DFT results

Formula  Symmetry  Case  Method  Remark  Result  experiment
Tb₄MnNi₃Si₄  No. 6  -  r²SCAN  -  volume 18 Å^3/atom  -
NiO  Fm-3m  transition: Néel  PBE force theorem, Monte Carlo  -  Néel temperature from the magnetic force theorem 633 K  Néel temperature = 525 K (approximate)
Lu₃BC₃  No. 63  -  r²SCAN  -  calculated Eg 0.0 eV  -
thallium(I) oxide  No. 164  -  r²SCAN+rVV10  -  volume 23 Å^3/atom  Tl2O (R-3m): volume = 22.51 Å³/atom (diffraction)
Rh2IrZn5  Pnma  -  r²SCAN+rVV10  -  bulk modulus K 183 GPa  -
VOF3  P21/c  -  HSE06  -  calculated Eg 5.4 eV  -
D03 LaMg₃  -  -  r²SCAN  -  volume 26 Å^3/atom  volume = 26.16 Å³/atom (diffraction)
TbScS₃  No. 155  -  HSE06  4f levels left out  calculated direct band gap 3.13 eV  -
CoGe₃Se₈  No. 164  -  r²SCAN+rVV10  -  calculated Eg 0.0 eV  -
Cs2CuO2  Ibam  -  r²SCAN  -  calculated Eg 0.9 eV  -
LaRuRhAs2  I-4m2  -  r²SCAN  -  volume 19 Å^3/atom  -
YIrSn  P-62m  -  r²SCAN  -  ΔEf -0.9 eV atom⁻¹  -
Li₄AgCl₅  No. 82  -  r²SCAN  -  magnetic moment per atom 0.0 μ_B/atom  -
Cs₂PdF₄  No. 136  -  r²SCAN+rVV10  -  ΔEf -2.4 eV atom⁻¹  -
CsRbSr2Br6  Immm  -  r²SCAN  -  ΔEf -2.3 eV atom⁻¹  -
MgSO3·5H2O  P1  -  r²SCAN  -  calculated direct band gap 5.57 eV  -